DFT results

We ran vdW-DF2 on the α-As (11$\bar{2}$0) surface (thickness t = 17.1 Å) (remark: doubtful: it includes the strain energy of another functional's geometry) and found that its surface energy is 0.6 J/m^2.

When a vanadium dopant on a Ti site in monoclinic Lu1 O7 Sc1 Ti2 [C2] (x_V = 25%) is calculated with TPSS, the M$_{tot}$ per cell is 1 μ_B and the maximum site-projected spin moment is 0.872 μ_B.

We ran DFT (PBEsol) on a Se dopant on a Sb site in trigonal As2 Ga3 Sb1 [P3m1] (1 out of 4) and found that its a is 4.134 Å, its lattice constant c is 10.05 Å, its average bond length at the dopant site (4 nearest neighbors) is 2.581 Å and its lattice volume change on a per-atom basis is -0.395 %.

We ran DFT (PBE) on LiNbO3-type LiTaO$_{3}$ and found that its compression modulus is 123 GPa. Experimentally, LiTaO3 (R3c) has a bulk modulus of 125.9 GPa (single crystal, 298 K, constant E, Reuss value from measured single-crystal elastic constants).

When trigonal Pd1 Te2 [P$\bar{3}$m1] (at a (0001) biaxial strain of -1%) is calculated with r2SCAN+rVV10, the N(E) within ~0.4 eV of E$_{F}$ is 0.450 states/eV per atom.

When Ti2GeO6 [C222] is calculated with DFT (PBEsol) (remark: doubtful), the harmonic mean of the directional hole effective masses is 2.283 m₀.

We ran vdW-DF-cx on the orthorhombic As1 Nb1 P1 Ta1 (010) surface [Imm2] (thickness t = 5.1 Å) (remark: doubtful: it includes the strain energy of another functional's geometry) and found that its surface energy is 2.9 J/m^2.

When HfTi3S4O4 [Cmmm] is calculated with SevenNet-l3i5 (machine-learned potential) (remark: doubtful: the cell and its end members may not have kept one structure), the E$_{mix}$ (ref. HfTi$_{3}$O$_{8}$ and HfTi$_{3}$S$_{8}$, both Cmmm) is 193.0 meV atom⁻¹.

When B3 BeTe is calculated with DFT (PBEsol), the static dielectric constant is 9.

We ran r2SCAN meta-GGA on a neutral Mn vacancy in tetragonal Li1 Mn1 Nb1 O4 [P4$_{3}$22] (28-site supercell) and found that its M$_{tot}$ per cell is 13 μ_B and its maximum site-projected spin moment is 4.444 μ_B.

We ran rVV10 on monoclinic ordered FeS$_{0.5}$Se$_{0.5}$ [P2$_{1}$/m] (remark: doubtful) and found that its lowest Γ-point phonon frequency excluding acoustic modes (imaginary reported as negative) is 102.4 cm^-1.

When a Fe dopant on a Ni site in fluorite-type NiSi$_{2}$ (1 out of 8) is calculated with DFT (PBE) (remark: doubtful: it includes the strain energy of another functional's geometry), the substitution energy is -0.5 eV.

When monoclinic Ca1 I6 Mg2 [C2/m] is calculated with PBE+D3(BJ), the lowest Γ-point phonon frequency excluding acoustic modes (imaginary reported as negative) is 41.83 cm^-1.

We ran DFT (PBE) on the orthorhombic Hf1 O4 Sn1 (010) surface [Cmmm] (thickness t = 13.7 Å) and found that its electron affinity χ is 5.5 eV.

We ran DFT (PBE) on rhombohedral Ir1 Ni3 [R$\bar{3}$m] and found that its N(E) within ~0.2 eV of E$_{F}$ is 1.744 states/eV per atom, its average electron speed at the Fermi level is 2.360 10⁵ m/s, its spin polarization near E$_{F}$ is -42.85 % and its maximum site-projected spin moment is 0.718 μ_B.

We ran r2SCAN meta-GGA on TaNbP2 [Cm] and found that its N(E) within ~0.4 eV of E$_{F}$ is 0.184 states/eV per atom.

We ran DFT (PBE) on the orthorhombic perovskite LaGaO$_{3}$ (100) surface (thickness t = 11.0 Å) and found that its calculated minimum direct band gap is 2.781 eV. When bulk LaGaO3 (Pnma) is measured, the band gap is 4.4 eV.

When a neutral Cu interstitial in tetragonal ordered Sn$_{0.0625}$Ge$_{0.0625}$Si$_{0.875}$ [P$\bar{4}$2m] (32-site supercell) is calculated with DFT (PBEsol), the largest host-atom relaxation distance is 0.072 Å.

When a free-standing 2D crystal of tetragonal O1 Pb1 [P4/nmm] (1 ML) is calculated with rVV10, the electron affinity χ is 2.3 eV.

We ran B3LYP on tetragonal As1 Ca2 H1 [P4/mmm] and found that its calculated maximum gap around the Fermi energy is 0.708 eV and its calculated E$_{LUMO}$ − E$_{HOMO}$ is 0.708 eV.

We ran rSCAN on a neutral K vacancy in cubic K2 Nb1 O6 Ta1 [Fm$\bar{3}$m] (40-site supercell) (remark: doubtful) and found that its M$_{tot}$ per cell is 0.290 μ_B and its maximum site-projected spin moment is 0.014 μ_B.

When a neutral Sb vacancy (site 2 of 3) in monoclinic Bi1 Sb3 Se1 Te5 [Cm] (30-site supercell) is calculated with PBE+D3(BJ), the mean radial shift ⟨Δr⟩ of the defect's first neighbours (negative if inward) is -0.013 Å and the largest host-atom relaxation distance is 0.183 Å.

When alpha-quartz SiO$_{2}$ [P3$_{2}$21] is calculated with r2SCAN meta-GGA, the formation energy is -3.0 eV/atom. Experimentally, SiO2 (P3221) has a formation enthalpy of -910.94 kJ/mol (alpha quartz).

We ran PET-OMAD-S (machine-learned potential) on a substitutional Sb impurity in diamond cubic Si (1 out of 32) and found that its substitution energy is 0.9 eV.

We ran rSCAN on monoclinic N6 Nb1 Ta1 Ti2 V2 [C2] (remark: doubtful: it includes the strain energy of another functional's geometry) and found that its E$_{mix}$ (ref. TiNbVN$_{3}$ and TiTaVN$_{3}$, both Imm2) is -3.585 meV atom⁻¹.

We ran DFT (PBE) on a P dopant on a Se site in tetragonal Se2 Sn1 [I$\bar{4}$2d] (1 out of 20) and found that its calculated maximum gap around the Fermi energy is 0.657 eV and its calculated E$_{LUMO}$ − E$_{HOMO}$ is 0.474 eV. When undoped Se2 Sn1 (CdI2 type, P-3m1) is measured, the band gap is 1.03 eV (single crystal, 77 K, indirect, forbidden transitions, phonon energy ignored, optical absorption edge).

We ran DFT-LDA on the tetragonal B1 Ni2 (101) surface [I4/mcm] (thickness t = 8.1 Å) (remark: doubtful: it includes the strain energy of another functional's geometry) and found that its surface energy is 3.0 J/m^2.

When the orthorhombic H1 In1 O2 (100) surface [Pmn2$_{1}$] (thickness t = 4.9 Å) is calculated with AM05, the electron affinity χ is 4.5 eV.

When a Ge dopant on an In site in trigonal In1 N3 Sc2 [P$\bar{3}$m1] (in-plane biaxial strain of +3%, (0001) orientation (pseudocubic {111}), 1-in-4 substitution) is calculated with SevenNet-0 (machine-learned potential), the substitution energy is 0.9 eV.

We ran DFT-LDA on the orthorhombic Ca1 Mg1 Si1 (001) surface [Pnma] (thickness t = 12.4 Å) and found that its ionisation energy is 2.8 eV.

We ran DFT (PBEsol) on the orthorhombic S2 Ti1 V1 (010) surface [Pmc2$_{1}$] (thickness t = 11.6 Å) and found that its work function is 3.0 eV.

When the monoclinic ordered CdS$_{0.25}$Se$_{0.75}$ (010) surface [Cm] (thickness t = 8.5 Å) is calculated with revPBE+D3(BJ), the electron affinity χ is 4.0 eV.